Calculated properties

| compound | symmetry | case | method | result | experiment |
|---|---|---|---|---|---|
| CrCo2 | Cmcm | -2% biaxial strain in the (001) plane | r2SCAN | volume 10.0 Å³/atom | - |
| As1 Cd3 Cl3 | Pm, #6 | - | DD-PBE0 | calculated band gap 2.29 eV | - |
| Te4 Ti5 | I4/m, #87 | at a pressure of 1 GPa | r2SCAN | volume 21.4 Å³/atom | Te4 Ti5 (I4/m) at ambient pressure: volume = 21.65 Å³/atom (diffraction) |
| C7H4Cl2O | P2_1, #4 | (001) biaxial strain, ε = +3% | HISS | calculated band gap 4.28 eV | - |